Calculated properties

When hexagonal ThNiAl in P-62m is calculated with r²SCAN, the computed E_g is 0.0 eV.
When rhombohedral Sr3Sb2O3Te3 in R3m is calculated with r²SCAN+rVV10, the volumetric mass density is 5.38 g/cm3 and the cohesive energy is 4.32 eV atom⁻¹.
When tetragonal La2CeO4Se in P4/mmm is calculated with HSE, the computed E_g is 2.1 eV.
We ran r²SCAN on TiTaS4 in P2/m and found that its volumetric mass density is 4.86 g/cm3, its formation energy ΔE_cp relative to the most competing phases is 0 meV per atom, its cohesive energy is 5.43 eV atom⁻¹ and its DOS(E_F) is 0.38 per eV per atom.
When Zr3Pb in I4/mmm is calculated with r²SCAN, harmonic, the min. optical phonon freq. at Γ (DFT-r2SCAN, neg. if imag.) is 105 cm-1, the ω_max(Γ) (r2SCAN, no LO-TO splitting) is 196 cm-1, the lowest cell-doubling phonon frequency (r2SCAN, negative if imaginary) is 53 cm-1, the r2SCAN imaginary soft-mode frequency (most negative value, 0 if none) is 0 cm-1, the upper limit of the r2SCAN phonon spectrum is 196 cm-1 and the r2SCAN phonon frequency averaged over all modes is 124 cm-1.
We ran Boltzmann equation in PET-MAD (on a structure that the potential relaxed and DFT didn't) on rhombohedral SrNiF6 in R-3 (temperature: 300) and found that its phonon mean free path at which the normalized cumulative κ_L reaches 0.5 (BTE with an MLFF, T = 300 K) is 6.0 nm.
When tetragonal RbAgO in I4/mmm is calculated with r²SCAN, the volumetric mass density is 4.75 g/cm3, the formation energy ΔE_cp relative to the most competing phases is -71 meV per atom and the cohesive energy is 3.01 eV atom⁻¹.
When orthorhombic GeTe in Pnma is calculated with HSE, the computed E_g^dir is 0.82 eV.
We ran r²SCAN on monoclinic Bi2InS4I in C2/m and found that its high-frequency dielectric constant is 9.08.
We ran r²SCAN+rVV10 on orthorhombic WO3 in Cmcm (remark: without LO-TO splitting) and found that its highest phonon wavenumber at q = 0 (without LO–TO splitting) is 1015 cm-1.
We ran r²SCAN on triclinic RbGeBrF3 in P1 and found that its formation energy ΔE_cp relative to the most competing phases is 39 meV per atom.
When monoclinic CuSi2P3 in Cc is calculated with HSE, the computed E_g is 1.0 eV.
We ran r²SCAN on hexagonal CaCuZn in P-6m2 (NM calculation) and found that its volumetric mass density is 4.54 g/cm3, its cohesive energy is 2.67 eV atom⁻¹ and its DOS(E_F) is 0.501 per eV per atom.
We ran r²SCAN+rVV10 on cubic K3Bi in Fm-3m and found that its volumetric mass density is 3.49 g/cm3, its formation energy ΔE_cp relative to the most competing phases is -111 meV per atom and its cohesive energy is 1.83 eV atom⁻¹. Experiment gives K3Bi (hexagonal, P63/mmc) a density of 2.98 g/cm³ (calculated density).
We ran r²SCAN on cubic DyH2 and found that its mean atomic volume is 12 A^3/atom. In the lab, it shows a volume of 11.72 Å³/atom (diffraction).
We ran GGA-PBEsol on hexagonal BaCd5 in P6/mmm (wavelength: 250, thickness: 10) and found that its smallest principal plasma frequency ħω_p is 4.71 eV, its intermediate principal plasma energy normalized to the largest is 0.84, its reflectance at 250 nm is 61 %, its plasmonic quality factor −ε_1/ε_2 at 250 nm is 1.44, its L* is 88 and its a* is -1.
We ran HSE on rhombohedral Li2MoO3(TeO3) in R3 and found that its computed E_g is 3.8 eV.
We ran r²SCAN on trigonal CsScMo2O8 in P-3m1 and found that its computed E_g is 4.1 eV.
When orthorhombic K2PtP2 in Cmcm (gap: HSE06, wavelength: 589, thickness: 500) is calculated with r²SCAN+rVV10 with independent particles and HSE06's gap, the high-frequency dielectric constant ε_∞ in the independent-particle approximation is 8.53.
We ran r²SCAN on Pd2AgH2 in P-3m1 and found that its mean atomic volume is 11 A^3/atom.
We ran r²SCAN on orthorhombic Mg2Pt in Pnma and found that its volumetric mass density is 7.74 g/cm3, its formation energy ΔE_cp relative to the most competing phases is 27 meV per atom, its cohesive energy is 3.75 eV atom⁻¹ and its DOS(E_F) is 0.32 per eV per atom.
When Tl2Ba2O5 in Pnma is calculated with r²SCAN, the electron effective mass is 1.06 m_0.
We ran r²SCAN on trigonal Li3Br2Cl in P-3m1 and found that its volumetric mass density is 3.10 g/cm3, its formation energy ΔE_cp relative to the most competing phases is 14 meV per atom and its cohesive energy is 3.29 eV atom⁻¹.
When monoclinic La4BiO4(SO4)(OH)S2 in P21/c is calculated with r²SCAN, the mean atomic volume is 16 A^3/atom.